Simulation summary

| Crystal | Space group | Case | Theory | Remark | Result | experimental value |
|---|---|---|---|---|---|---|
| cubic LiLu$_{4}$AlS$_{8}$ | F-43m, no. 216 | - | PBEsol | - | density 5.325 g/cm³; mean distance to the nearest neighbour 2.429 Å; lattice constant a 10.73 Å; mean distance from the S site to its first shell of neighbours 2.497 Å | - |
| Cd2SeTe | P-4m2 | - | WC | - | formation energy -0.44 eV per atom | - |
| orthorhombic TiSiO$_{4}$ | Cmmm, no. 65 | - | LDA | - | hole mass (harmonic mean over directions) 1.786 m_e | - |
| tetragonal DyNbS$_{4}$ | I-4m2, no. 119 | at a pressure of 3 GPa | PBE | - | net magnetic moment 0.85 μB per atom | - |
| trigonal HfZr$_{2}$N$_{3}$ | P-3m1, no. 164 | - | PBE | - | volume 12.0 Å³ per atom | - |
| hexagonal SiC | P6$_{3}$/mmc, no. 194 | - | PW91 | doubtful: it includes the strain energy of another functional's geometry | energy relative to the P63mc structure 814.3 meV/atom | - |
| trigonal Co$_{3}$Cu$_{2}$ | P-3m1, no. 164 | +1.2% [0001] uniaxial strain | MACE-MPA-0 (machine-learned potential) | - | volume 11.4 Å³ per atom | - |
| orthorhombic Ag$_{6}$ZnSn | Pmm2, no. 25 | ε$_{biax}$ = +2.4% in the (100) plane | PET-OMAD-S (machine-learned potential) | - | energy relative to the unstrained cell 8.371 meV/atom; mean in-plane stress, positive in tension 3.145 GPa | - |
| tetragonal Ni$_{2}$VP$_{2}$O$_{9}$ | I4cm, no. 108 | - | PBE+U | - | net magnetic moment 0.21 μB per atom | - |
| orthorhombic Nb$_{4}$CN$_{3}$ | Pmm2, no. 25 | +2.25% shear deformation between [100] and [001] | TPSS | - | density of states within about 0.4 eV of the Fermi level 0.317 states/eV per atom; energy relative to the unstrained cell 3.553 meV/atom; shear stress 4.551 GPa | - |
| tetragonal Zn$_{4}$ZrN$_{2}$As$_{2}$ | P4/mmm, no. 123 | - | PBEsol | without LO-TO splitting | highest zone-center phonon frequency 549 cm⁻¹ | - |
| ZrSi5N8 | R-3m | - | GFN1-xTB (tight binding) | - | volume 9.5 Å³ per atom | - |
| trigonal HfW$_{2}$N$_{3}$ | P-3m1, no. 164 | - | MACE-MPA-0 (machine-learned potential) | doubtful: it relaxed to a cell whose proportions differ from the given one's by over 8%; without LO-TO splitting | highest zone-center phonon frequency 514 cm⁻¹ | - |
| SnSi4C5 | P3m1 | - | PET-MAD-S 1.6 (machine-learned potential) | - | formation energy 0.00 eV per atom | - |
| monoclinic NiWO$_{4}$ | P2/c, no. 13 | - | r2SCAN | - | volume 10.6 Å³ per atom | volume 10.65 Å³/atom (diffraction) |
| cubic ReNiBi | F-43m, no. 216 | - | PBEsol | doubtful: differences from other cells or methods may come from unequal k-meshes, smearings or other settings; without LO-TO splitting | highest zone-center phonon frequency 197 cm⁻¹ | - |